Calculated properties

## tetragonal YFe2C2 in I4/mmm, #139, constrained to the LaFe2C2 lattice
GGA-PBEsol results
C33: 166.0 GPa
C44: 27.28 GPa
νH: 0.264
longitudinal wave velocity of the polycrystalline aggregate: 5.558 km/s
speed of sound (shear waves, polycrystal): 3.148 km/s
Debye temperature (elastic): 455.2 K

## Ge3TeSSe4 in P3m1
r²SCAN+D3(BJ) results
D_calc: 5.516 g/cc
mean nearest-neighbour (NN) spacing: 2.558 Å
a-axis lattice constant: 3.587 Å
unit-cell parameter c: 18.74 Å
mean bond length between the Ge site and its 6 nearest neighbours: 2.578 Å

## rhombohedral Rh2CoPtAl4 in R-3m, #166
LDA results
average DOS within approximately ±0.2 eV of the Fermi level: 0.615 states/eV per atom
electron spin polarization in an energy window around EF: 8.66 %
largest on-site spin moment: 0.422 Bohr magnetons

## orthorhombic MoIr3 in Cmcm, #63
vdW-DF2 results
theoretical band gap Eg: 0.00 eV

## AgI3 in R-3m
GFN1-xTB (tight binding) results
C11: 31.61 GPa
C12: 21.09 GPa
C13: 39.31 GPa
C33: 132.7 GPa
C44: 0.35 GPa

## tetragonal Fr2NiH4 in I4/mmm, #139
r²SCAN results
remark: doubtful
direction-averaged hole mass mh (harmonic mean): 7.236 m₀

## orthorhombic IrCu6 in Fmmm, #69
MACE-MPA-0 (machine-learned potential) results
mean atomic volume: 12.7 Å³ per atom

## trigonal ordered Ga0.5Al0.5Te0.375Se0.125S0.5 in P3m1, #156
PBEsol0 results
theoretical band gap Eg: 2.40 eV

## monoclinic Hg2Zn4S2Te3Se in Cm, #8
LDA results
remark: doubtful: it includes the strain energy of another functional's geometry
E_f: -0.35 eV/atom

## trigonal InAl5P2As4 in P3m1, #156, 1 GPa
GGA-PBEsol results
mean atomic volume: 22.6 Å³ per atom

## orthorhombic LaFeO3 in Imma, #74, (001) biaxial strain, ε = +0.8%
r²SCAN results
a-axis lattice constant: 5.582 Å
b-axis lattice constant: 7.935 Å
unit-cell parameter c: 5.577 Å
D_calc: 6.527 g/cc
mean nearest-neighbour (NN) spacing: 2.086 Å
minimum first-shell distance around La: 2.362 Å
observed: unstrained LaFeO3 (perovskite, Pnma): density = 6.631 g/cm³ (from unit-cell volume)

## rhombohedral BaAgZn2 in R-3m, #166
PET-OMat-S (machine-learned potential) results
remark: without LO-TO splitting
ω_max(Γ): 152 cm-1

## In3Al3P4As2 in P3m1
AM05 results
theoretical smallest direct gap: 1.001 eV

## cubic Na2CuTlF6 in Fm-3m, #225
r²SCAN results
average DOS within approximately ±0.2 eV of the Fermi level: 0.308 states/eV per atom
electron spin polarization in an energy window around EF: -71.71 %
largest on-site spin moment: 0.470 Bohr magnetons

## monoclinic C6H6N2OS2 in P21, #4, 1 GPa
rVV10 results
mean atomic volume: 10.6 Å³ per atom
observed: C6H6N2OS2 (P21) at ambient pressure: volume = 11.79 Å³/atom (203 K, diffraction)

## monoclinic Ti3Si5Ge in C2, #5
r²SCAN results
average DOS within approximately ±0.2 eV of the Fermi level: 0.390 states/eV per atom
Hill shear modulus: 124.1 GPa
polycrystalline Young's modulus (Hill): 290.2 GPa
νH: 0.169
longitudinal wave velocity of the polycrystalline aggregate: 8.223 km/s
speed of sound (shear waves, polycrystal): 5.190 km/s

## HgCl2 in Fm-3m
r²SCAN+D4 results
theoretical band gap Eg: 0.38 eV
observed: HgCl2 (Pnma): band gap = 4.4 eV

## orthorhombic ordered FeCo2Si1.5Ge0.5 in Pmm2, #25, under uniaxial strain of -1% in the [001] direction
PET-OMat-S (machine-learned potential) results
mean atomic volume: 12.0 Å³ per atom

## Pd3NiCu2 in P4/mmm
GGA-PBEsol results
C13: 188.6 GPa
C33: 193.7 GPa
C44: 121.8 GPa
largest on-site spin moment: 0.847 Bohr magnetons
νH: 0.396

## SnGeSeTe in Pm, -1.5% biaxial strain in the (001) plane
r²SCAN+rVV10 results
mean atomic volume: 27.3 Å³ per atom

## HfTi3Si2C6 in P3m1
ωB97X results
theoretical band gap Eg: 5.59 eV

## orthorhombic CaLa2CoBi in Imma, #74, (001) biaxial strain, ε = -1%
r²SCAN results
mean atomic volume: 29.0 Å³ per atom

## PtCu6 in R-3
EAM (force field) results
mean atomic volume: 11.7 Å³ per atom

## cubic ordered Mg0.5Zn0.5Pd in Fm-3m, #225
HSEsol results
average DOS within approximately ±0.2 eV of the Fermi level: 0.354 states/eV per atom
Fermi velocity averaged over the Fermi surface: 8.293 10⁵ m/s